When a 2D sheet of S1 Se1 W1 is calculated with vdW-DF-C09, the electron affinity is 3.7 eV.
We ran PBEsol on orthorhombic barium dichloride (#62) (-0.75% (100) biaxial strain) and found that its strain energy per atom is 0.662 meV/atom and its avg. in-plane stress (+ = tension) is -0.449 GPa.
When α-titanium (#194) (biaxially strained by +1% in the (0001) plane, cell otherwise fixed) is calculated with MACE-MPA-0 (machine-learned potential), the strain energy per atom is 3.621 meV/atom and the avg. in-plane stress (+ = tension) is 3.298 GPa.
We ran PBEsol on monoclinic Al1 Ga1 O6 Sc2 (#8) (in the In$_2$AlGaO$_6$ lattice) (remark: doubtful) and found that its hole effective mass m$_h$* harmonically averaged over directions is 2.528 m₀.
We ran CHGNet 0.3.0 (machine-learned potential) on tetragonal Al2 B3 Sb5 (#119) (+1% (001) biaxial strain) (remark: doubtful: it relaxed to a cell whose proportions differ from the given one's by over 8%) and found that its mean atomic volume is 22 Å3/atom.
When HfSiO4 (I-4m2) is calculated with SevenNet-0 (machine-learned potential), the mean atomic volume is 12 Å3/atom. Experimentally, HfSiO4 (I41/amd) has a volume of 10.73 Å³/atom (diffraction).
We ran PET-OMat-S (machine-learned potential) on tetragonal Ga4 Mn3 Ni9 (#123) (-1.6% (001) biaxial strain) and found that its mean atomic volume is 12 Å3/atom.
When trigonal Cd1 Mn1 Se2 (#156) is calculated with PBE (remark: not the ground state), the mean atomic volume is 28 Å3/atom.
When CoPtNi2Si4 (Pm) (-2% biaxial strain in the (001) plane) is calculated with r²SCAN, the unit-cell parameter a is 5.083 angstrom, the b-axis lattice constant is 3.316 angstrom, the c-axis length is 5.841 angstrom, the ρ is 8.160 g/cc, the average nearest-neighbor distance ⟨d$_{NN}$⟩ is 2.275 angstrom and the shortest Si–neighbor distance in the first coordination shell is 2.207 angstrom.
When hexagonal Be1 K1 Sb1 (#186) is calculated with PBEsol, the m$_e$* is 0.25 m₀.
We ran PBEsol on elemental silicon and found that its polycrystalline shear modulus in the Voigt-Reuss-Hill approximation is 61.62 GPa, its E$_{Hill}$ is 151.6 GPa, its C$_{11}$ is 156.4 GPa, its C$_{12}$ is 62.37 GPa and its C$_{44}$ is 73.83 GPa. Experiment gives it a shear modulus of 67 GPa (polycrystal, 298 K), a Young's modulus of 179 GPa (single crystal, 298 K, whisker), a C11 of 165.6 GPa (298 K), a C12 of 63.5 GPa (single crystal, fitted to measured unstressed surface wave velocities, acoustic microscopy SAW velocities) and a C44 of 79.2 GPa (cubic, single crystal, 298 K).
We ran PBEsol+U on orthorhombic titanium(IV) oxide (#62) and found that its theoretical E$_g$ is 3.2 eV. As measured, TiO2 (anatase, I41/amd) has a band gap of 3.2 eV.
When rhombohedral Bi1 O6 Sc2 Ti1 (#146) is calculated with PBE, the maximum site-projected spin moment is 0.319 μ_B.
When Ge2TiZrO6 (P4/mmm) is calculated with PBEsol, the m$_e$* is 0.28 m₀.
We ran PBE on tetragonal S5 Ta1 V1 (#107) and found that its mean atomic volume is 32 Å3/atom.
When trigonal zinc tin nitride (#156) is calculated with revPBE, the frequency of the lowest Γ-point optical mode (negative values denote imaginary frequencies) is 81.25 cm-1.